crystal & symmetry & lab value & method & result \\
\hline
K4BeP2 & R-3m & volume 32.36 Å³/atom (diffraction) & r²SCAN+rVV10 & V/N 31.6 Å³ per atom \\
Rb2PuI4Cl2 & P-1, triclinic & - & r²SCAN+rVV10 shifted to the HSE06 gap & static index of refraction (electronic only) 2.03; ion-clamped dielectric constant 4.14; RI at 589 nm 2.16; optical anisotropy Δn in the long-wavelength limit 0.206; birefringence value (Δn) at λ = 589 nm 0.483; absorption threshold for vertical transitions at α = 1 μm⁻¹ 1.74 eV \\
Zr4Co2Al5 & P2/m, monoclinic & - & DFT (r2SCAN) & average net Bader charge per Zr atom 1.25 e; average net Bader charge per Co atom -1.63 e; average net Bader charge per Al atom -0.35 e \\
NaSc(HPO4)2 & Cc, monoclinic & - & DFT (r2SCAN) & average Bader volume per Na atom 9.1 Å³; average Bader volume per Sc atom 8.3 Å³; average Bader volume per H atom 1.7 Å³; average Bader volume per P atom 2.8 Å³; average Bader volume per O atom 16.7 Å³ \\